First-principles data

Experimentally, unstrained FeSe2 (Pnnm) has a volume of 16.51 Å³/atom (148 K, diffraction). According to PET-OMAD-S (machine-learned potential), marcasite-type iron diselenide (space group Pnnm, no. 58) (+3% biaxial strain parallel to (010)) has a volume of 16.7 Å³ per atom.
At the PBEsol level, Rb₄ClBr₃ (space group Pm-3m, no. 221) (ε_[110] = +2.4%, uniaxial) shows a volume of 39.2 Å³ per atom.
At the PBEsol level, Zn₂AlNO₂ (space group Cmc2₁, no. 36) shows a lowest optical phonon at the zone centre (negative if imaginary) of 111.6 cm⁻¹, a mean electronic relative permittivity of 4.576, a mean lattice thermal conductivity at 300 K of 23.79 W/(m K), a mean lattice thermal conductivity at 300 K with a single isotope of each element of 25.04 W/(m K) and a long-wavelength refractive index (mean over directions) of 2.139.
At the BLYP level, Nb2VCN2 (space group Cm) shows a density of states within about 0.2 eV of the Fermi level of 0.503 states/eV per atom.
At the revTPSS level, Pd₂In₃ (space group P-3m1, no. 164) (ε_[11-20] = -2%, uniaxial) shows a calculated band gap of 0.00 eV.
According to WC, LaAgMgIn₄ (space group P4/mmm, no. 123) (remark: without LO-TO splitting) has a top optical phonon of 207 cm⁻¹.
According to r2SCAN, K2ThGeSeS3 (space group Pm) (on the lattice of K2ThSnSeS3) has a mean distance to the nearest neighbour of 2.828 Å and a mean distance from the Ge site to its 6 nearest neighbours of 2.923 Å.
According to r2SCAN, Mg2AgAlSe4 (space group I-42m) (+2.4% biaxial strain in the (001) plane) has a lattice constant a of 6.139 Å, a lattice constant c of 10.93 Å, a density of 4.027 g/cm³, a mean distance to the nearest neighbour of 2.484 Å, a shortest distance from Al to its first shell of neighbours of 2.400 Å and a longest distance from Al to its first shell of neighbours of 2.400 Å.
At the PET-OMAD-S (machine-learned potential) level, ZnPbP₂ (space group I-42d, no. 122) shows a lowest optical phonon at the zone centre (negative if imaginary) of 58.67 cm⁻¹, a mean lattice thermal conductivity at 300 K of 12.43 W/(m K), a lattice thermal conductivity across the c axis at 300 K of 12.51 W/(m K), a lattice thermal conductivity along the c axis at 300 K of 12.25 W/(m K) and a mean lattice thermal conductivity at 300 K with a single isotope of each element of 12.72 W/(m K).
At the LDA level, Ti4MoPd3 (space group P4/mmm) shows a calculated band gap of 0.00 eV.
Experimentally, unstrained AgGaO2 (Pna21) has a band gap of 2.2 eV (powder). According to HSE06, α-silver gallate (space group R-3m, no. 166) (ε_[11-20] = +1%, uniaxial) has a calculated smallest direct gap of 3.427 eV, an energy relative to the unstrained cell of 0.773 meV/atom and a uniaxial stress, positive in tension of 2.035 GPa.
At the r2SCAN level, GeSi₂ (space group I-4m2, no. 119) shows a lowest optical phonon at the zone centre (negative if imaginary) of 108.1 cm⁻¹, a mean lattice thermal conductivity at 300 K of 77.99 W/(m K), a lattice thermal conductivity across the c axis at 300 K of 84.83 W/(m K) and a mean lattice thermal conductivity at 300 K with a single isotope of each element of 89.53 W/(m K).
According to MS0, Mg₃HgS₄ (space group P-43m, no. 215) (ε_[001] = -2.25%, uniaxial) has an energy relative to the unstrained cell of 1.241 meV/atom and a uniaxial stress, positive in tension of -0.706 GPa.
At the PBEsol level, YZr₂Cu (space group P4mm, no. 99) (remark: without LO-TO splitting) shows a top optical phonon of 189 cm⁻¹.
At the PBEsol+SOC level, ScPtCu₂ (space group P4/mmm, no. 123) (under 10 GPa pressure) shows a calculated band gap of 0.00 eV.
According to r2SCAN+D4, BiSb₃O₈ (space group C2, no. 5) (+3% biaxial strain parallel to (001)) has a mean electronic relative permittivity of 4.926 and a long-wavelength refractive index (mean over directions) of 2.220.